InGaSb2N4 [P3m1] | PET-OMAD-S (machine-learned potential) | ΔHf 0.30 eV per atom
MgPb3Se2Te2 [P3m1] | LDA (remark: doubtful: it includes the strain energy of another functional's geometry) | ΔHf -0.39 eV per atom
Mn6Ga2CN [P4/mmm] | PET-OMat-S (machine-learned potential) | ΔHf -0.26 eV per atom
B2 TiCu [Pm-3m] | LAK | ΔHf 0.03 eV per atom; vs experiment: TiCu (P4/nmm): formation enthalpy -19.2 kJ/mol (powder, high-temperature calorimetry)
TiZrN2 [P-6m2] | LAK | ΔHf -1.69 eV per atom
B2NP [Ima2] | PET-MAD-S 1.6 (machine-learned potential) | ΔHf -0.34 eV per atom
CdZn3SSe3 [R3m] | SevenNet-l3i5 (machine-learned potential) | ΔHf -0.70 eV per atom
IrRuNi2Si4 [Pm] | PBEsol | ΔHf -0.63 eV per atom